First-principles data

Task: estimate the r²SCAN result for Co4PtAl5 (P4/mmm) ((001) in-plane biaxial strain of -1.6%).
Answer: out-of-plane strain ε_⊥ for the (001) orientation 1.633 %

Task: estimate the PET-OMAD-S (machine-learned potential) result for Zn7BeSe7Te (P3m1).
Answer: lowest zone-centre optic mode frequency (negative when imaginary) 24.88 1/cm

Q: What does MS0 give for As2PTe3 (P-3m1)?
A: The electronic density of states near the Fermi level (within about 0.4 eV) is 0.186 states/eV per atom.

Task: estimate the TASK result for C4H12Cl2CoN20 (P4nc) (pressure: 16 GPa) (remark: doubtful).
Answer: orientationally averaged effective hole mass (harmonic average) 1.049 m0

Q: What does MACE-MPA-0 (machine-learned potential) give for ScTa4Fe5 (P4/mmm)?
A: The lowest zone-centre optic mode frequency (negative when imaginary) is 47.41 1/cm.

Task: estimate the PET-OMat-S (machine-learned potential) result for TaPd3 (Pmmn) (at the lattice parameters of TaNi3).
Answer: incompressibility 603 GPa

Task: estimate the PET-OMat-S (machine-learned potential) result for K2TaAlO6 (Fm-3m).
Answer: cell volume per atom 12.3 Å³ per atom

Q: What does PET-OMat-S (machine-learned potential) give for PbRuO3 (Pnma) (pressure: 4 GPa)?
A: The cell volume per atom is 12.3 Å³ per atom.

Q: What does LDA give for SnSc2Se4 (R-3m)?
A: The cell volume per atom is 23.9 Å³ per atom.

Task: estimate the PBEsol result for ordered Co3Al0.5Ga0.5 (P4/mmm) (+1.5% biaxial strain in (110), no Poisson relaxation).
Answer: total magnetic moment per atom 0.92 μB/atom

Q: What does rVV10 give for C13H17Cl2N5O2Pt (P-1)?
A: The heat of formation is -0.24 eV atom⁻¹.

Q: What does Stillinger-Weber (force field) give for Cd3SSe2 (P3m1) (uniaxial strain ∥ [0001]: +2.4%)?
A: The elastic strain energy is 4.493 meV per atom and the uniaxial tensile stress (negative in compression) is 2.248 GPa.

Task: estimate the r2SCAN+D3(BJ) result for C8H6O4S2W (P-1) (pressure: 3 GPa) (remark: doubtful: the cell isn't fully relaxed).
Answer: electron effective mass m* 3.32 m0

Task: estimate the r²SCAN result for CrGa (Pm-3m).
Answer: incompressibility 97 GPa

Q: What does PBEsol give for LiAgIn2Se4 (Fmm2)?
A: The energy relative to the ordered I-4 structure is 6.920 meV per atom.

Task: estimate the MS-PBEl result for YO2 (C2/m).
Answer: heat of formation -3.00 eV atom⁻¹

Task: estimate the PET-OMat-S (machine-learned potential) result for SrPtPb (P2_13).
Answer: shear modulus (VRH average) 14.04 GPa, Young's modulus (Voigt–Reuss–Hill average) 37.87 GPa, elastic stiffness constant C11 66.88 GPa, elastic stiffness constant C12 29.10 GPa, elastic stiffness constant C44 11.49 GPa and Hill-averaged Poisson ratio 0.349

Task: estimate the r²SCAN result for Pb2ZrSnO6 (Pm).
Answer: calculated bandgap energy 3.02 eV

Task: estimate the LDA result for HfZrCo2Ni2Zn2 (P-4m2).
Answer: electronic density of states near the Fermi level (within about 0.2 eV) 0.761 states/eV per atom

Task: estimate the HISS result for InSbSe4 (P2/c) (remark: doubtful: it includes the strain energy of another functional's geometry).
Answer: energy relative to the ordered P2/m structure -89.02 meV per atom

Q: What does HSE06 give for CdZn6Se7 (R3m) (+1.5% biaxial strain in (0001), no Poisson relaxation)?
A: The average distance from each atom to its closest neighbor is 2.493 Å, the minimum first-shell distance around Se is 2.476 Å and the longest center-to-vertex distance in the Se coordination polyhedron is 2.664 Å.

Q: What does LDA give for SrPd3B (Imma)?
A: The electronic density of states near the Fermi level (within about 0.2 eV) is 0.296 states/eV per atom.

Task: estimate the HSE12s result for Ba2HfGeO6 (P4/mmm).
Answer: calculated smallest direct gap 5.269 eV and median optical excitation energy 11.69 eV

Experimentally, RbYbS2 (R-3m) has a volume of 26.11 Å³/atom (293 K, diffraction).
Task: estimate the HSE06 result for RbYbS2 (P6_3/mmc).
Answer: cell volume per atom 26.2 Å³ per atom

Task: estimate the r²SCAN result for ScMnPt2 (P4/mmm).
Answer: electronic density of states near the Fermi level (within about 0.2 eV) 0.293 states/eV per atom, Fermi-surface average of v_F 5.514 10⁵ m/s, degree of spin polarisation around E_F -48.28 % and maximum site-projected spin moment 4.016 μ_B

Q: What does r²SCAN give for Au2Cu (Cmcm) ((001) in-plane biaxial strain of -1%)?
A: The electronic density of states near the Fermi level (within about 0.2 eV) is 0.251 states/eV per atom, the elastic strain energy is 1.608 meV per atom and the average in-plane normal stress (+ tensile, − compressive) is -1.544 GPa.

Q: What does PBEsol give for Pb2CdTe3 (I4/mmm)?
A: The incompressibility is 46 GPa.

In the lab, Nb2O5 (phase not stated) shows a band gap of 3.4 eV (approximate).
Q: What does r2SCAN+rVV10 give for R-Nb2O5 (C2/m)?
A: The calculated bandgap energy is 2.69 eV.

Task: estimate the r²SCAN result for ordered Cd0.5Mg0.5O (I-42d).
Answer: electron effective mass m* 0.27 m0

Q: What does PBEsol+SOC give for FeI3 (P-31m)?
A: The calculated bandgap energy is 0.00 eV.

Task: estimate the r²SCAN result for Ag4Cd2SnGeS8 (Pm) (at 1.5 GPa).
Answer: orientationally averaged effective hole mass (harmonic average) 0.462 m0

Task: estimate the HSE06 result for GaAl3SbAs3 (P3m1).
Answer: calculated bandgap energy 0.71 eV